DFT results

Within HSE06, Al2AsP (P-4m2) (-1.5% [110] uniaxial strain, lateral dimensions fixed) (remark: doubtful: it includes the strain energy of another functional's geometry) is found to have an energy relative to the unstrained structure of 0.712 meV/atom.
Within r2SCAN, TiZrHf2Si4 (Pmm2) is found to have a N(E) within ~0.2 eV of EF of 0.398 states/eV per atom.
ZnHgCdS3 (P3m1) was studied in Stillinger-Weber (force field), where its V/N equals 23.1 Å³/atom.
Within revTPSS, Zn5Mg3S8 (Pm) (+2% biaxial strain parallel to (100)) is found to have a calculated smallest direct gap of 2.379 eV.
MgZnNF (P-6m2) (-3% biaxial strain in the (0001) plane, other dimensions held) was studied in PBEsol, where its calculated E_gap equals 0.00 eV.
tritin tetranitride (I-43d) was studied in LDA (remark: doubtful: it includes the strain energy of another functional's geometry), where its formation enthalpy equals 0.06 eV/atom.
Within EAM (force field), FeNi (Fmmm) (uniaxial strain ε = +1% along [100]) is found to have an energy relative to the unstrained structure of 0.375 meV/atom and a longitudinal stress in uniaxial tension (+) or compression (−) of 1.076 GPa.
Within HSE06, tetragonal PbTiO3 (P4mm) is found to have a calculated smallest direct gap of 3.909 eV.
Within PBEsol, FeSrO2 (P4/mmm) (+0.8% biaxial strain parallel to (001)) is found to have a net magnetic moment μ of 0.76 Bohr magnetons per atom.
Experimentally, unstrained SrTiO3 (cubic perovskite, Pm-3m) has a highest zone-centre phonon of 544 cm⁻¹ (single crystal, 300 K, infrared ellipsometry). Within PBEsol, strontium titanium trioxide (Imma) (using the SrSnO3 cell parameters) (remark: without LO-TO splitting) is found to have a highest Γ-point phonon frequency of 687 cm⁻¹.
Within LDA, BaGe (P63/mmc) (started as NiAs type) is found to have a ρ of 5.152 g/cc, an average nearest-neighbour interatomic distance of 3.344 Å, a cell parameter along the c axis of 9.594 Å and a shortest Ba nearest-neighbor distance of 3.344 Å.
Pb2CGe (P-4m2) was studied in MACE-MPA-0 (machine-learned potential) (remark: without LO-TO splitting), where its highest Γ-point phonon frequency equals 362 cm⁻¹.